First-principles data

CaAgN in P4/mmm
functional: r2SCAN
volume per atom: 17.1 Å3/atom

rhombohedral CrKSe₂ in R3̄m
functional: PBE
volume per atom: 23.9 Å3/atom

SrRu2As2 in I4/mmm
functional: r2SCAN
ΔE_f: -0.77 eV/atom

rhombohedral CrNaS₂ in R3m
functional: r2SCAN
remark: the magnetic order is undecided
maximum local moment m_max: 2.81 μB
saturation magnetization: 0.48 T
lowest energy among non-FM spin configurations, referenced to FM: -0.2 meV per magnetic atom
observed: CrNaS2 (O3-type layered, rhombohedral, R-3m): ordered moment = 3 μB (for Cr, quoted experimental value)

monoclinic AlBi₂S₄I in C2/m
functional: optB86b-vdW
volume per atom: 25.5 Å3/atom

triclinic EuPSO₇ in P1
functional: r2SCAN
ΔE_f: -2.25 eV/atom

KMnO4 in C2/c, no spin
functional: r2SCAN
volume per atom: 15.5 Å3/atom
observed: KMnO4 (Pnma): volume = 16.20 Å³/atom (diffraction)

hexagonal Ru₂La₂Ca in P6̄m2
functional: PBE
ΔE_f: -0.04 eV/atom